DFT results

monoclinic Cd<sub>3</sub>SeSn<sub>2</sub>Te<sub>4</sub> (Cm, monoclinic) | M06-SX | calculated direct band gap 1.648 eV
cubic strontium stannate | HSE06 | mean atomic volume 13.4 Å^3/atom; vs measured: SrSnO3 (Pnma): volume = 13.07 Å³/atom (diffraction)
rhombohedral magnesium metagermanate (R32, rhombohedral) | rigid-ion Morse (force field) | lowest optical-branch frequency at the BZ center (negative for an imaginary mode) 188.3 cm⁻¹
monoclinic NbO<sub>10</sub>Ta<sub>3</sub> (Cm, monoclinic) | GLLB-SC (remark: doubtful) | hole eff. mass (directional harmonic avg.) 2.407 m_e
tetragonal HgMg<sub>2</sub>S<sub>4</sub>Zn (I-42m, tetragonal), strained +2.25% in shear between [100] and [001] | vdW-DF-cx | calculated direct band gap 1.841 eV
tetragonal La<sub>4</sub>MgSr (P4/mmm, tetragonal) | PBEsol | mean atomic volume 35.1 Å^3/atom
TiCo4Pt (F-43m), -0.5% biaxial strain in the (111) plane | r2SCAN+rVV10 (remark: doubtful) | mean density of states in a window of roughly ±0.2 eV centred on E<sub>F</sub> 1.099 states/eV per atom | spin polarization near the Fermi level -57.16 % | maximum atom-resolved spin moment 1.872 μ_B | μ<sub>orb</sub> of the most magnetic element 0.044 μ_B | strain-induced change in total energy 0.650 meV atom⁻¹ | average of the two in-plane principal stresses (tension taken as positive) -1.761 GPa
CaSbO3 (C2/m) | PBEsol | CBM effective mass 0.45 m_e
FeMnO3 (P21/m) | r2SCAN | calculated bandgap 0.00 eV
Cd2ZnS2Te (P3m1) | LDA | mean atomic volume 24.6 Å^3/atom
monoclinic MoTe<sub>4</sub>V<sub>2</sub> (C2/m, monoclinic) | r2SCAN (remark: doubtful) | net magnetization 0.35 μB per atom
tetragonal CoPdSi<sub>2</sub>Sr<sub>2</sub> (P-4m2, tetragonal) | r2SCAN | mean atomic volume 24.6 Å^3/atom